BaCaMn2O6 [P4/mmm], under biaxial strain of +0.5% in the (001) plane | DFT-PBE (remark: not the ground state) | lattice parameter a 5.508 Å | unit-cell parameter c 3.823 Å | mass density 5.489 g/cc | mean distance to the closest neighbouring atom 2.086 Å | shortest Ba–neighbor distance in the first coordination shell 2.754 Å | d_max from Ba to its first coordination shell 2.792 Å
GaSn11 [Cm] | DFT-PBEsol | lattice parameter a 18.18 Å | b-axis lattice constant 5.603 Å | unit-cell parameter c 6.237 Å | mass density 7.292 g/cc | mean distance to the closest neighbouring atom 2.975 Å | β angle of the conventional unit cell 99.65 °
Sb2Se3 [Pnma], -4.5% strain applied along the [001] axis | PBE+D3(BJ) | lattice parameter a 11.89 Å | b-axis lattice constant 4.043 Å | unit-cell parameter c 10.80 Å | mass density 6.141 g/cc | mean distance to the closest neighbouring atom 2.706 Å | shortest Se–neighbor distance in the first coordination shell 2.659 Å [observed: Sb2Se3 (orthorhombic, Pnma): a = 11.775, b = 3.975, c = 11.626 Å (300 K, Pnma setting, powder XRD, on the paper's own axes); unstrained Sb2Se3 (orthorhombic, Pnma): density 5.81 g/cm³ (298 K)]
LuO3Sc [R-3c] | DFT-PBE | lattice parameter a 5.646 Å | unit-cell parameter c 14.59 Å | mass density 6.627 g/cc | mean distance to the closest neighbouring atom 2.024 Å
Al3AsSb2 [P-4m2], +2.25% strain applied along the [001] axis | DFT-PBE | lattice parameter a 4.264 Å | unit-cell parameter c 18.58 Å | mass density 3.928 g/cc | mean distance to the closest neighbouring atom 2.614 Å | shortest As–neighbor distance in the first coordination shell 2.548 Å | d_max from As to its first coordination shell 2.549 Å
Bi5K4MnRb2 [Pmmn] | DFT-PBE | lattice parameter a 5.649 Å | b-axis lattice constant 15.88 Å | unit-cell parameter c 11.86 Å
S2Se2VW [P3m1] | PBE+D3(BJ) | lattice parameter a 3.215 Å | unit-cell parameter c 12.23 Å | mass density 6.931 g/cc | mean distance to the closest neighbouring atom 2.419 Å | shortest W–neighbor distance in the first coordination shell 2.409 Å | d_max from W to its first coordination shell 2.532 Å
Co2NiSi6 [P-3m1], external pressure of 6 GPa | DFT-PBEsol | lattice parameter a 3.721 Å | unit-cell parameter c 9.171 Å | mass density 5.211 g/cc | mean distance to the closest neighbouring atom 2.263 Å | shortest Co–neighbor distance in the first coordination shell 2.244 Å | d_max from Co to its first coordination shell 2.290 Å
BiPFe2O6 [R3m], spins ferromagnetic | DFT-PBEsol | lattice parameter a 5.393 Å | unit-cell parameter c 14.28 Å | mass density 6.199 g/cc | mean distance to the closest neighbouring atom 1.813 Å
InSb [Pmmn], under biaxial strain of -0.5% in the (100) plane | DFT-PBE | lattice parameter a 4.349 Å | b-axis lattice constant 6.011 Å | unit-cell parameter c 4.407 Å | mass density 6.820 g/cc | mean distance to the closest neighbouring atom 3.048 Å | shortest Sb–neighbor distance in the first coordination shell 3.048 Å [observed: unstrained InSb (F-43m): density 5.78 g/cm³ (300 K)]
MoSi6W2 [C222] | DFT-PBEsol | lattice parameter a 4.579 Å | b-axis lattice constant 7.941 Å | unit-cell parameter c 6.598 Å | mass density 8.751 g/cc | mean distance to the closest neighbouring atom 2.558 Å | shortest W–neighbor distance in the first coordination shell 2.573 Å
HfSeO, sheet | DFT-PBEsol | lattice parameter a 3.414 Å | mean distance to the closest neighbouring atom 2.293 Å | vertical distance between the top and bottom atoms 2.534 Å | shortest Hf–neighbor distance in the first coordination shell 2.126 Å | d_max from Hf to its first coordination shell 2.126 Å